Calculations on PtNi₆CuAl₈ [Pmmm] (-1% uniaxial strain along [001]) with DFT (LDA) yield a mean atomic volume of 12 Å3/atom. Calculations on LiInTe₂ [P3m1] with DFT-PBEsol yield an enthalpy of formation of -0.5 eV per atom. With HSEsol, we obtain for In₂AlAs₃ [P3m1] a theoretical band gap of 0.9 eV. Calculations on trigonal Te (+0.5% biaxial strain in the (0001) plane) with DFT-r2SCAN yield a me* of 0.10 m_0. In the lab, unstrained Te (P3121) shows an electron mass of 0.08 m_e. With PBE+U, we obtain for Ca₃FeTa₂O₉ [C2] a magnetic moment per atom of 0.3 μ_B/atom. With DFT-PBE, we obtain for bcc Nb a N(E) within ~0.2 eV of EF of 1.547 states/eV per atom and a mean Fermi speed of 5.511 10⁵ m/s. With DFT-PBEsol, we obtain for monoclinic ZrO₂ [P2₁/c] (+2% biaxial strain in the (001) plane, other dimensions held) (remark: doubtful) a harmonic mean of the directional hole effective masses of 2.431 m_0. With DFT-r2SCAN, we obtain for CrMoN₂ [Cc] (remark: doubtful) a N(E) within ~0.4 eV of EF of 0.467 states/eV per atom. With DFT-r2SCAN, we obtain for Ge₅Sn₇ [P3m1] a mean atomic volume of 30 Å3/atom. With MACE-MPA-0 (machine-learned potential), we obtain for Mo₄Al₂CO [P-3m1] (remark: without LO-TO splitting) a maximum zone-center phonon frequency (no LO-TO splitting) of 436 cm⁻¹. Calculations on CuSbS₂ [R-3m] with DFT-PBEsol yield a lowest zone-center optical phonon frequency (negative if imaginary) of 21.84 cm⁻¹. Calculations on InSbS₄ [Cmmm] (at 6 GPa) with optB88-vdW (remark: doubtful) yield a N(E) within ~0.2 eV of EF of 0.157 states/eV per atom. With DFT (LDA), we obtain for Cd₃ZnS₄ [P-43m] a lowest zone-center optical phonon frequency (negative if imaginary) of 55.95 cm⁻¹. Calculations on VPtSe₂Te₂ [P3m1] (on the lattice of TaPtSe2Te2) with DFT-PBE yield a N(E) within ~0.2 eV of EF of 0.529 states/eV per atom, a spin polarization near the Fermi level of 61.39 % and a highest spin moment of any atom of 1.820 μ_B. With PET-MAD-S 1.6 (machine-learned potential), we obtain for La₃Si₂F [P-4m2] a mean atomic volume of 28 Å3/atom. Calculations on InGa₃Se₃S [P3m1] (+1% uniaxial strain along [0001]) with PBE0 yield a theoretical band gap of 2.4 eV. Calculations on TiSi2O6 [C222] (+2.4% biaxial strain in the (100) plane, other dimensions held) with DFT-PBE yield a harmonic mean of the directional hole effective masses of 2.197 m_0. Calculations on SrTiO3 [Amm2] (+1% biaxial strain in the (010) plane) with MACE-MPA-0 (machine-learned potential) yield an E_strain of 2.351 meV atom⁻¹ and an avg. in-plane stress (+ = tension) of 2.970 GPa. Calculations on NaFeHf₂O₆ [Amm2] with LAK (remark: not the ground state; doubtful) yield a me* of 4.97 m_0. Calculations on CuC₅N₃H₄S [P2₁] (at 4 GPa) with HSEsol yield a theoretical direct gap Eg,dir of 2.361 eV. With WC, we obtain for Li₂CoGeO₄ [P2/m] an enthalpy of formation of -1.7 eV per atom. With DFT (LDA), we obtain for BN [P-6m2] a GH of 99.80 GPa, a Young's modulus E in the Hill approximation of 244.1 GPa, a c11 of 935.4 GPa, a c12 of 227.7 GPa and a c13 of 0.55 GPa. Experiment gives BN (cubic, F-43m) a shear modulus of 409 GPa (isotropic average). Experiment gives BN (hexagonal, P63/mmc) a Young's modulus of 84 GPa (ceramic). With revTPSS, we obtain for TiMoSi₄ [Amm2] (+3% biaxial strain in the (001) plane) a N(E) within ~0.2 eV of EF of 0.694 states/eV per atom. Calculations on Cu₃In₂AlO₆ [C2/m] (at 12 GPa) with DFT-PBE yield a d_max from O to its first coordination shell of 2.149 Å and a dilatation ΔV/V of -7.848 %. With DFT-PBEsol, we obtain for SnWO5 [Pmc21] (-2% uniaxial strain along [001]) (remark: without LO-TO splitting) a maximum zone-center phonon frequency (no LO-TO splitting) of 1018 cm⁻¹. With AM05, we obtain for ScNbO₄ [Cmmm] a mean atomic volume of 12 Å3/atom. With DFT (LDA), we obtain for KLiTaNbSe6 [R3] (remark: doubtful: it includes the strain energy of another functional's geometry) an enthalpy of formation of -0.8 eV per atom. With DFT-r2SCAN, we obtain for ScAlBN₃ [P3m1] (remark: without LO-TO splitting) a maximum zone-center phonon frequency (no LO-TO splitting) of 1055 cm⁻¹. Calculations on PtTe [R-3m] (+0.5% biaxial strain in the (0001) plane) with vdW-DF-cx yield a N(E) within ~0.2 eV of EF of 0.518 states/eV per atom, a mean Fermi speed of 7.416 10⁵ m/s, an E_strain of 0.842 meV atom⁻¹ and an avg. in-plane stress (+ = tension) of 0.924 GPa. Calculations on NaSbO₃ [P4/mbm] (at 8 GPa) with DFT (LDA) yield a mean atomic volume of 11 Å3/atom. Experiment gives NaSbO3 (R-3) at ambient pressure a volume of 12.92 Å³/atom (diffraction). With PBE+U, we obtain for Ag2TlVF7 [Imma] an a-axis length of 7.633 Å, a lattice parameter b of 11.82 Å and a length of lattice vector c of 8.347 Å. Calculations on Y₂ScInN₄ [Cm] (-1% biaxial strain in the (001) plane) with PET-OMAD-S (machine-learned potential) yield a mean atomic volume of 13 Å3/atom.